Calculated properties

Within DFT-PBE, orthorhombic Mn₂HgS₃ (No. 44) is found to have a theoretical band gap of 0.00 eV.

β-InSe was studied in DFT-HSE06, where its theoretical band gap equals 1.16 eV. Experimentally, InSe (P63/mmc) has a band gap of 1.34 eV (as the energy of the lowest free exciton, at 17 K, by optical absorption, on a single crystal).

Within DFT-PBEsol, a thin film exposing the (110) face of PdAu (thickness ≈ 10 Å, indexed as {100} in the underlying cubic cell, Cu substituted for the outermost Au) is found to have a theoretical band gap of 0.00 eV.

monoclinic NaLaZn₂Cd₂P₄ (No. 6) was studied in DFT (LDA), where its theoretical band gap equals 0.58 eV.